Simulation summary

According to r2SCAN, SrOs<sub>2</sub>O<sub>6</sub> (P-31m, trigonal) has a net magnetic moment μ of 0.0 μ_B/atom. At the DD-r2SCANH with spin-orbit coupling level, K<sub>2</sub>TlAs<sub>5</sub>S<sub>9</sub> (P1, triclinic) shows a calculated E<sub>g</sub> of 2.8 eV. At the HSE06 level, Cs<sub>2</sub>Au<sub>2</sub>P<sub>2</sub>S<sub>6</sub> (C2/m, monoclinic) shows a calculated E<sub>g</sub> of 2.7 eV. According to r2SCAN+rVV10, ScTaS<sub>4</sub> (P2/c, monoclinic) has a lowest optical phonon frequency of 31 1/cm and a frequency of the highest optical mode at the Γ point (LO–TO splitting included) of 390 1/cm. According to PBEsol, ScCoAl5 (P4/mmm) has a density of 3.58 g/cm^3 and a density of states at the Fermi level of 0.33 per eV per atom. According to r2SCAN+rVV10, CsAgIBr (Cmcm, orthorhombic) has an average volume per atom of 36 Å3/atom. According to r2SCAN, CuNbS<sub>2</sub> (P6<sub>3</sub>mc, hexagonal) has an E<sub>f</sub> of -1.0 eV atom⁻¹. According to r2SCAN+rVV10 with independent particles and HSE06's gap, at 589 nm, SnNb<sub>2</sub>O<sub>6</sub> (C2/c, monoclinic) has a refractive-index anisotropy Δn at 589 nm (when below the direct energy gap) of 0.340 and a n at 589 nm (for ħω < direct E<sub>g</sub>) of 2.65. At the r2SCAN+rVV10 level, Li<sub>2</sub>CaHg (Fm-3m, cubic) shows a net magnetic moment μ of 0.0 μ_B/atom. At the at 0 K, PBEsol level, KBiTi<sub>2</sub>O<sub>6</sub> (Pmc2<sub>1</sub>, orthorhombic) shows a largest linear electro-optic coefficient at constant strain of 23.16 pm/V, a largest product of refractive index cubed and clamped Pockels coefficient of 324.5 pm/V and a highest ratio of constant-strain n³r to relative permittivity along the field of 11.98 pm/V. At the r2SCAN level, chalcopyrite AgAlS2 (I-42d) shows an ε<sub>s</sub> of 8. At the r2SCAN+rVV10 level, PdSeO<sub>3</sub> (P2<sub>1</sub>/m, monoclinic) shows a density of 5.16 g/cm^3, a formation energy with respect to competing phases of 5 meV per atom and an E<sub>coh</sub> per atom of 3.84 eV atom⁻¹. At the r2SCAN level, Sr<sub>2</sub>In (I4/mmm, tetragonal) shows an average volume per atom of 41 Å3/atom. At the r2SCAN+rVV10 level, NiCr<sub>2</sub>Se<sub>2</sub>S<sub>2</sub> (C2/m, monoclinic) shows a conduction-band density of states effective mass of 1.57 m0, a minimum directional electron effective mass of 0.62 m0, a m*<sub>e</sub> along the heaviest axis of 2.42 m0, an energy separation to the next conduction band at the CBM of 0.81 eV, a DOS effective mass m<sub>d</sub>* for holes of 0.98 m0 and a smallest principal effective mass of holes of 0.45 m0. At the G0W0@r2SCAN level, Na<sub>3</sub>LiW<sub>2</sub>O<sub>8</sub> (P1, triclinic) (gap: G0W0) shows a calculated minimum direct G0W0 band gap without excitonic effects of 6.32 eV. At the r2SCAN level, ScIrS (F-43m, cubic) shows a density of 8.45 g/cm^3, a formation energy with respect to competing phases of 711 meV per atom, an E<sub>coh</sub> per atom of 5.52 eV atom⁻¹ and a density of states at the Fermi level of 0.06 per eV per atom. At the HSE06 level, KNbMoO<sub>6</sub> (R3m, rhombohedral) shows a calculated smallest direct band-gap energy E<sub>g</sub>,dir of 3.25 eV. According to PBEsol, NbIr<sub>3</sub> (Pm-3m, cubic) has a bulk resistivity at room temperature of 8 μΩ·cm. According to r2SCAN, LuBO<sub>3</sub> (P6<sub>3</sub>/mmc, hexagonal) has a calculated smallest direct band-gap energy E<sub>g</sub>,dir of 3.29 eV. According to r2SCAN, AgRhS<sub>2</sub> (R-3m, rhombohedral) has a density of 5.90 g/cm^3, a formation energy with respect to competing phases of -27 meV per atom and an E<sub>coh</sub> per atom of 4.02 eV atom⁻¹. At the r2SCAN level, RbLaPdO<sub>3</sub> (C2/m, monoclinic) shows a net magnetic moment μ of 0.0 μ_B/atom. At the G0W0@r2SCAN level, Cd<sub>2</sub>SiTe<sub>4</sub> (I-4, tetragonal) shows a minimum over k of E<sub>c</sub>(k) − E<sub>v</sub>(k) in r2SCAN-based G0W0 of 2.10 eV and a minimum direct gap minus fundamental gap from G0W0 on top of r2SCAN of 0.00 eV. According to r2SCAN, DyCuS<sub>2</sub> (R-3m, rhombohedral) has an average volume per atom of 25 Å3/atom. Experiment gives DyCuS2 (Pnma) a volume of 20.95 Å³/atom (diffraction). According to r2SCAN, PaGa (Cmcm) has an E<sub>f</sub> of -0.2 eV atom⁻¹.